Hg$_2$SiO$_4$ (No. 70)
functional: r²SCAN
net spin moment: 0.0 μB/atom

Sr7Cu16ZnO24 (P1)
functional: r2SCAN+U
net spin moment: 0.0 μB/atom

AlGeTe (No. 166)
functional: vdW-DF3-opt2
net spin moment: 0.0 μB/atom

ThFeP (No. 194)
functional: r²SCAN
net spin moment: 0.0 μB/atom

Cs$_3$Ga$_6$Ge$_7$As$_4$ (No. 216)
functional: r2SCAN+rVV10
net spin moment: 0.0 μB/atom

WO$_3$ (No. 168)
functional: r²SCAN
net spin moment: 0.0 μB/atom

Sc5Hf6N12 (Cmcm)
functional: r²SCAN
net spin moment: 0.0 μB/atom

CaBiO$_2$Cl (No. 63)
functional: r2SCAN+rVV10
net spin moment: 0.0 μB/atom

RbBaVSe4 (Pnma)
functional: r²SCAN
net spin moment: 0.0 μB/atom

L21 Co$_2$FeSn
functional: r²SCAN
net spin moment: 1.5 μB/atom
lab value: Co2FeSn (Fm-3m): saturation moment per atom 1.295 μB (film, 5 K, magnetometry)

LiMgCr$_3$VO$_8$ (No. 160)
functional: r2SCAN+U
net spin moment: 0.0 μB/atom

pyrochroite Mn(OH)2 (P-3m1)
functional: r2SCAN+U+rVV10
net spin moment: 0.0 μB/atom

ScI$_2$Cl (No. 12)
functional: r2SCAN+rVV10
net spin moment: 0.0 μB/atom

V$_{15}$OsB$_{16}$ (No. 25)
functional: r²SCAN
net spin moment: 0.0 μB/atom

Cs6Pb6Ti4Si2O21 (P-31m)
functional: r²SCAN
net spin moment: 0.0 μB/atom

Sc$_3$As$_2$Se (No. 71)
functional: r²SCAN
net spin moment: 0.0 μB/atom

LuWN$_3$ (No. 15)
functional: r²SCAN
net spin moment: 0.0 μB/atom

V4Pd2C3 (R-3m)
functional: r²SCAN
net spin moment: 0.0 μB/atom

SiC (No. 173)
functional: r²SCAN
net spin moment: 0.0 μB/atom

K$_2$Hf$_4$Zr$_2$C$_3$O$_6$ (No. 12)
functional: r²SCAN
net spin moment: 0.0 μB/atom

Mg$_6$TaSb$_2$N$_9$ (No. 12)
functional: r²SCAN
net spin moment: 0.0 μB/atom

Al8CdGa8Mg6MnO32 (P1)
functional: PBE0
remark: the magnetic order is undecided
net spin moment: 0.1 μB/atom

Ta$_3$In (No. 223)
functional: r²SCAN
net spin moment: 0.0 μB/atom

MgPtAu$_4$Sc$_2$O$_8$ (No. 12)
functional: r²SCAN
net spin moment: 0.0 μB/atom

CuGe2O5 (P21/m)
functional: r2SCAN+U+rVV10
net spin moment: 0.0 μB/atom

CsCuMo$_3$O$_{10}$ (No. 11)
functional: r2SCAN+U
net spin moment: 0.0 μB/atom

La$_3$RuPt$_2$In$_3$ (No. 174)
functional: r²SCAN
net spin moment: 0.0 μB/atom

Zn4GaAlAs2Se4 (P2)
functional: r²SCAN
net spin moment: 0.0 μB/atom

CaGeN$_2$ (No. 156)
functional: HSE
net spin moment: 0.0 μB/atom

WReO$_6$ (No. 123)
functional: r²SCAN
net spin moment: 0.0 μB/atom

Ag$_{15}$CuTaP$_{15}$N$_{32}$ (No. 82)
functional: r2SCANh
net spin moment: 0.0 μB/atom

BaSiBO$_4$F (No. 9)
functional: r²SCAN
net spin moment: 0.0 μB/atom